Calculated properties

compound	symmetry	case	theory	remark	result	experiment
2H-SnS₂	-	pressure: 3 GPa	HSE06+D3(BJ)	-	computed Eg^dir 2.809 eV	SnS2 (CdI2 type (C6), P-3m1) at ambient pressure: smallest direct gap 2.88 eV (direct transition, optical absorption)
ZrWAg	P4/nmm	-	DFT (PBEsol)	-	lowest Γ-point phonon frequency excluding acoustic modes (imaginary reported as negative) 84.28 cm^-1; phonon-limited basal-plane resistivity at 300 K 19.16 μΩ-cm; c-axis ρe-ph at 300 K 24.98 μΩ-cm; electron-phonon coupling parameter 0.360; 300 K electron mean free path 7.598 nm	-
BaCaAsF	P4/nmm	-	BEEF-vdW	without LO-TO splitting	ω_max(Γ) 246 cm^-1	-
Ga3VO7	R3m	-1% biaxial strain in the (11-20) plane	HSE06+BSE	-	lowest direct exciton binding energy 1.619 eV; lowest dipole-allowed exciton energy 3.774 eV; n(589 nm) with excitonic effects 2.049	-
CaCu₂Ge₂	I4/mmm	-	WC	-	DOS within ~0.2 eV of EF 0.311 states/eV per atom	-
ordered In₀.₅Al₀.₅P	I-42d	biaxial ε∥ = +3%, (001) plane	HSE06 hybrid DFT	-	computed Eg^dir 2.021 eV; ΔE vs. the undeformed cell 14.09 meV atom⁻¹; ⟨σ∥⟩ (tension positive) 3.198 GPa	In0.5Al0.5P (zincblende random alloy, F-43m): smallest direct gap 2.6 eV (film, low-temperature optical absorption)
Hf2TiC3	I4/mmm	-	PET-OMAD-S (machine-learned potential)	-	V/N 11.6 A^3/atom	-
ZrVAs₂	P6₃mc	-	SevenNet-l3i5 (machine-learned potential)	not the ground state	lowest Γ-point phonon frequency excluding acoustic modes (imaginary reported as negative) 88.59 cm^-1	-
ZrAgZn₄	F-43m	-	vdW-DF-C09	-	V/N 15.3 A^3/atom	-
Na₂PtBr₆	R-3	-	r2SCAN+D3(BJ)	-	calculated density 4.822 g/cm³; average nearest-neighbor distance 2.588 Å; unit-cell edge length a 7.019 Å; unit-cell edge length c 17.45 Å; mean nearest-neighbour distance of Br 2.491 Å	-
ordered Mg₀.₇₅Zn₀.₂₅GeAs₂	P1	-	DFT (PBEsol)	-	effective mass of electrons 0.06 mₑ	-
TiAu₂Al	Fm-3m	-	DFT (PBEsol)	-	E_f -0.48 eV atom⁻¹	-